Computed values

DFT-PBEsol run on YScGa₂O₆ (P2₁/c, monoclinic), -2% biaxial strain in the (001) plane finished: hole mass (harmonic mean over directions) = 1.179 m_e, energy relative to the unstrained cell = 8.378 meV/atom, mean in-plane stress, positive in tension = -5.476 GPa
DFT (LDA) run on In₃GaSbP₃ (R3m, rhombohedral), -1% biaxial strain in the (0001) plane (remark: without LO-TO splitting) finished: highest zone-center phonon = 319 cm⁻¹
PBE+U run on CaCoF₄ (C2/c, monoclinic) finished: formation energy = -3.27 eV per atom
DFT-PBE run on MgBiSbSe₄ (C2/m, monoclinic), +1% uniaxial strain along [100] finished: lattice constant a = 13.61 Å, lattice constant b = 4.062 Å, lattice constant c = 15.89 Å, density = 5.612 g/cm³, mean distance to the nearest neighbour = 2.706 Å, shortest distance from Se to its first shell of neighbours = 2.638 Å
PET-MAD-S 1.6 (machine-learned potential) run on γ-Nb₅Si₃ finished: volume = 16.2 Å³ per atom; vs experiment: Nb5Si3 (I4/mcm): volume = 15.91 Å³/atom (diffraction)
DFT-PBEsol run on AsGaAl₂N₄ (Pm, monoclinic) finished: volume = 11.5 Å³ per atom
DFT-PBE run on Mo₃ReS₈, atomically thin sheet, -1% biaxial strain in its plane finished: mean distance to the nearest neighbour = 2.394 Å, height between the outermost atoms = 3.161 Å, shortest distance from S to its first shell of neighbours = 2.366 Å, longest distance from S to its first shell of neighbours = 2.445 Å
DFT-PBE run on CuCoAl₂ (P4/mmm, tetragonal) finished: transverse speed of sound in a polycrystal = 3.436 km/s, elastic Debye temperature = 491.7 K
MS2 run on ZrTe₂, atomically thin sheet finished: density of states within about 0.2 eV of the Fermi level = 0.271 states/eV per atom
DFT-PBE run on Y₂ZnO₄ (R3m, rhombohedral), -1.5% biaxial strain in the (11-20) plane finished: lattice constant a = 3.631 Å, lattice constant c = 26.34 Å, density = 5.014 g/cm³, mean distance to the nearest neighbour = 2.106 Å, shortest distance from Y to its first shell of neighbours = 2.114 Å, longest distance from Y to its first shell of neighbours = 2.402 Å
SCAN run on Pb₂ScTaO₆ (P4/mmm, tetragonal), on the lattice of Ba2ScTaO6 finished: theoretical smallest direct gap = 2.534 eV
DFT-PBEsol run on Pb₂SnHfO₆ (P4mm, tetragonal) finished: formation energy = -2.02 eV per atom
WC run on NiSi (Pmmn, orthorhombic), -4.5% uniaxial strain along [001] finished: density of states within about 0.2 eV of the Fermi level = 0.271 states/eV per atom, mean Fermi velocity = 5.822 10⁵ m/s, energy relative to the unstrained cell = 30.95 meV/atom, uniaxial stress, positive in tension = -20.35 GPa
DFT-PBE run on Nb₂WMo₂ (I4/mmm, tetragonal), -1.5% uniaxial strain along [100] finished: lattice constant c = 16.26 Å, density = 11.27 g/cm³, mean distance to the nearest neighbour = 2.763 Å, shortest distance from Nb to its first shell of neighbours = 2.776 Å, longest distance from Nb to its first shell of neighbours = 3.354 Å, mean transverse strain = 0.402 %
SevenNet-0 (machine-learned potential) run on TlInBi₂ (P4/mmm, tetragonal) (remark: without LO-TO splitting) finished: highest zone-center phonon = 60 cm⁻¹
DFT-PBE run on Cd2SnGeO6 (R3) finished: hole mass (harmonic mean over directions) = 2.072 m_e
DFT-PBE run on Fe₃Co₂Ni (Cmmm, orthorhombic), +2% biaxial strain in the (001) plane finished: magnetic moment = 2.07 μB per atom
PET-OMAD-S (machine-learned potential) run on CoAuSi4 (R-3m), +0.8% biaxial strain in the (10-10) plane finished: energy relative to the unstrained cell = 1.053 meV/atom, mean in-plane stress, positive in tension = 1.482 GPa
RPBE run on CdMg₂O₃ (P3m1, trigonal) finished: formation energy = -1.92 eV per atom
PET-OMat-S (machine-learned potential) run on Ta₃GeS₄O (P6̄m2, hexagonal) finished: volume = 19.2 Å³ per atom
DFT-PBEsol run on TiAl3-type NbGa₃ finished: resistivity times mean free path, ρλ (in the basal plane) = 51.22 10⁻¹⁶ Ω m², resistivity times mean free path, ρλ (along c) = 35.49 10⁻¹⁶ Ω m²
DFT-PBEsol run on Ge₅C (P3m1, trigonal) finished: formation energy = 0.43 eV per atom
DFT-PBE run on Bi₂Se₃, atomically thin sheet finished: formation energy = -0.38 eV per atom
Stillinger-Weber (force field) run on HgZn₃S₃Se (P3m1, trigonal) finished: lowest optical phonon at the zone centre (negative if imaginary) = 51.45 cm⁻¹
DFT-PBE run on Al₄As₃Sb (R3m, rhombohedral), +2% biaxial strain in the (0001) plane, other dimensions held finished: energy relative to the unstrained cell = 8.922 meV/atom, mean in-plane stress, positive in tension = 2.758 GPa
DFT-PBE run on PbSn₃O₄, atomically thin sheet (remark: doubtful) finished: electron affinity = 2.67 eV
BLYP run on tetragonal perovskite SrZrO₃, -0.8% uniaxial strain along [001] finished: volume = 14.6 Å³ per atom; vs experiment: unstrained SrZrO3 (Pnma): volume = 13.79 Å³/atom (diffraction)
PBE+U run on LaGd3O4Cl4 (Amm2) finished: magnetic moment = 0.00 μB per atom
PBE+D3(BJ) run on berndtite (SnS₂) (P3̄m1, trigonal) finished: static dielectric constant = 15.9; vs experiment: static permittivity = 17.8 (in the basal plane)
DFT-PBE run on IrPt2 (Immm), +1% biaxial strain in the (001) plane finished: mean Fermi velocity = 3.519 10⁵ m/s, energy relative to the unstrained cell = 3.800 meV/atom, mean in-plane stress, positive in tension = 4.287 GPa
DFT (LDA) run on Al₃PAs₂ (I4̄m2, tetragonal), +1.5% uniaxial strain along [100] finished: static dielectric constant = 11.2
CHGNet 0.3.0 (machine-learned potential) run on Mg₆CdZnSe₈ (Cmmm, orthorhombic), -0.5% biaxial strain in the (100) plane finished: energy relative to the unstrained cell = 0.263 meV/atom, mean in-plane stress, positive in tension = -0.409 GPa